Calculated properties

formula	space group	case	observed	theory	calculated bandgap [eV]
hcp lutetium	-	ε_[11-20] = -1.5%, uniaxial	unstrained Lu (P63/mmc): band gap = 0 eV (a metal, no gap)	hybrid DFT (HSE06)	0.00
Ru8Al	I4/mmm	-	-	r2SCAN-L	0.00
Cs4RbKAs2	P-6m2	-	-	hybrid DFT (HSE06)	0.48
monoclinic ordered Ge₀.₅Si₀.₅O₂	Cc	-	-	PBE0@PBE	7.12
orthorhombic Ti-V-Pd compound Ti₂V₄Pd₃	Fmm2	-	-	vdW-DF2	0.00
orthorhombic ordered Hg₀.₇₅Zn₀.₂₅Se	Amm2	under biaxial strain of +1.5% in the (100) plane, other dimensions fixed	-	hybrid DFT (HSE06)	0.20
monoclinic In₂Al₄AsPSb₄	Cm	-	-	hybrid DFT (HSE06)	0.34
indium β-alumina (InAl₁₁O₁₇)	-	+2% (10-10) biaxial strain	-	DD-PBE0	6.01
Sc2O3	P-3m1	-	Sc2O3 (Ia-3): band gap = 5.9 eV (single crystal)	DFT (r2SCAN)	3.93
hcp iron	P6₃/mmc	sheared by +3.6% between the [11-20] and [1-100] axes	unstrained Fe (phase not stated): band gap = 0 eV (a metal, no gap)	r2SCAN+rVV10	0.00
rhombohedral Y₅Zr₃N₈ (yttrium zirconium nitride)	R-3m	-	-	MS1	0.00
hexagonal diplatinum silicide	-	sheared by +6.75% between the [1-100] and [0001] axes	-	DFT (r2SCAN)	0.00